Computed values

Within DFT (r2SCAN), Zn₃Ge₅Re₄O₆N₁₀ in R3m is found to have a V/N of 10.5 A^3/atom.
Within hybrid DFT (HSE06), Ca₈Mn₁₅CoP₁₆ in P1 is found to have a theoretical E_gap of 1.28 eV.
Within r²SCAN+rVV10, CdBeS₂(320) in Pna2₁ is found to have a γ_surf of 0.63 J/m².
YAlHf₂O₇ in Cmcm was studied in hybrid DFT (HSE06), where its theoretical Eg (direct) equals 5.46 eV and its theoretical energy gap including spin-orbit interaction equals 5.41 eV.
Within DFT (r2SCAN), BaPtAl in P-6m2 is found to have a V/N of 27.5 A^3/atom.
Within DFT (r2SCAN), Sr₂Pa₂O₇ in Imma is found to have a theoretical Eg (direct) of 3.28 eV.
Within r²SCAN+rVV10, In₂₃MoSe₃₀S₆ in Cm is found to have a ρ of 5.68 g/cm³, a ΔE vs. competing phases of 81 meV atom⁻¹, a cohesive energy of 3.39 eV atom⁻¹ and a density of states at the Fermi energy of 0.00 per eV per atom.
Within DFT (r2SCAN), a neutral Se-site vacancy in Sr₁₀As₂Se₇ in P-1 (Se-rich limit) is found to have a formation energy of 5.02 eV.
Within DFT (r2SCAN), Hf₂TiSi₂ in P4/mbm is found to have a ρ of 8.92 g/cm³, a ΔE vs. competing phases of 29 meV atom⁻¹, a cohesive energy of 6.19 eV atom⁻¹ and a density of states at the Fermi energy of 0.37 per eV per atom.
KMnAs4 in C2 was studied in DFT (r2SCAN), where its net magnetization equals 0.00 Bohr magnetons per atom.
Ta₂CSeS in P321 was studied in hybrid DFT (HSE06), where its theoretical Eg (direct) equals 0.41 eV.
BaCeO3 in Imma was studied in DFT (r2SCAN), where its V/N equals 17.2 A^3/atom. When BaCeO3 (Pnma) is measured, the volume is 17.01 Å³/atom (diffraction).